Formula & Symmetry & System & Functional & Remark & Average ε_∞ & Lattice thermal conductivity at 300 K, averaged over x, y and z [W m-1 K-1] & κ_L (⊥ c, 300 K) [W m-1 K-1] & c-axis lattice thermal conductivity at 300 K [W m-1 K-1] & Mean phonon thermal conductivity κ_ph at 300 K, excluding phonon-isotope scattering [W m-1 K-1] & n_∞ (orientational average) & lab value \\
\hline
CaCd₂Sb₂ & P3̄m1, No. 164 & at 2 GPa & r2SCAN & doubtful & 13.29 & 2.581 & 2.729 & 2.284 & 2.595 & 3.645 & CaCd2Sb2 (P-3m1) at ambient pressure: thermal conductivity 1.06 W/(m K) (295 K, less the electrons' part, measured total less a negligible Wiedemann-Franz part) \\